First-principles data

Crystal  Symmetry  Functional  Remark  ω_max(Γ) [cm⁻¹]  expt.
WTe2  Pmn21  BEEF-vdW  without LO-TO splitting  230  -
monteponite (CdO)  -  r2SCAN0  without LO-TO splitting  272  highest zone-centre phonon = 262 cm⁻¹ (rocksalt, infrared measurements)
cubic SiP2O7  No. 205  PET-OMat, harmonic, on a structure that the potential relaxed and DFT didn't  without LO-TO splitting  1306  highest zone-centre phonon = 1234 cm⁻¹ (cubic, polycrystal, Ag mode, Raman spectroscopy)
cubic SrF2  Fm-3m  MS2  without LO-TO splitting  288  highest zone-centre phonon = 383 cm⁻¹ (fluorite, 300 K)
AlSb  F-43m  RPBE  without LO-TO splitting  299  highest zone-centre phonon = 319 cm⁻¹ (infrared reststrahlen reflectivity)
rock-salt LiH  -  B3LYP  without LO-TO splitting  538  highest zone-centre phonon = 592.4 cm⁻¹
Nb3Br8  No. 166  PBE+D3  without LO-TO splitting  305  highest zone-centre phonon = 310 cm⁻¹ (300 K, polarized Raman scattering)
monoclinic LaVO4  -  r2SCAN+D3  without LO-TO splitting  901  highest zone-centre phonon = 882 cm⁻¹ (single crystal, polarized Raman)
calcite-type FeBO3  No. 167  DFT (LDA)  without LO-TO splitting  1239  -
orthorhombic PdSe2  Pbca  HSEsol  without LO-TO splitting  288  highest zone-centre phonon = 271.5 cm⁻¹ (orthorhombic puckered pentagonal layered, 300 K, Raman)
tetragonal Na3PS4  P-421c  r2SCAN+D4  without LO-TO splitting  562  highest zone-centre phonon = 570 cm⁻¹ (powder, 100 K, Raman)
Ba2CuTeO6  No. 12  BLYP  it relaxed far from the starting structure; without LO-TO splitting  604  -
olivine-type LiNiPO4  -  DFT (r2SCAN)  without LO-TO splitting  1134  -
B1 BaSe  -  r2SCANh  without LO-TO splitting  108  highest zone-centre phonon = 100 cm⁻¹ (infrared reflection TO mode)
ZnAl2O4 spinel  Fd-3m  MS2  without LO-TO splitting  778  highest zone-centre phonon = 758 cm⁻¹ (single crystal, Raman)
rock-salt MgS  No. 225  vdW-DF-cx  without LO-TO splitting  240  highest zone-centre phonon = 240 cm⁻¹ (infrared spectroscopy)
rock-salt PbTe  Fm-3m  optB88-vdW  without LO-TO splitting  32  highest zone-centre phonon = 25.81 cm⁻¹ (rocksalt, single crystal, 100 K, inelastic neutron scattering)
zinc-blende CdTe  No. 216  DFT (r2SCAN)  without LO-TO splitting  136  highest zone-centre phonon = 141 cm⁻¹ (Raman scattering)
SrFe2As2  No. 139  rev-vdW-DF2  without LO-TO splitting  292  highest zone-centre phonon = 264 cm⁻¹ (tetragonal ThCr2Si2 type, 300 K, polarized Raman scattering)
LiTi2O4 spinel  -  DFT (LDA)  without LO-TO splitting  640  LiTi2O4 (Fd-3m): highest zone-centre phonon = 625.4 cm⁻¹ (film, 294 K, polarised Raman scattering)
tetragonal BiOI  P4/nmm  DFT (PBEsol)  without LO-TO splitting  437  -
Nb2AlC MAX phase  No. 194  hybrid DFT (HSE06)  without LO-TO splitting  665  -
CoSb3  Im-3  PBE+D3  without LO-TO splitting  278  highest zone-centre phonon = 275 cm⁻¹ (skutterudite, infrared-active Fu mode, far-infrared reflection)
Cu2CoSnS4  No. 121  hybrid DFT (HSE06)  without LO-TO splitting  354  -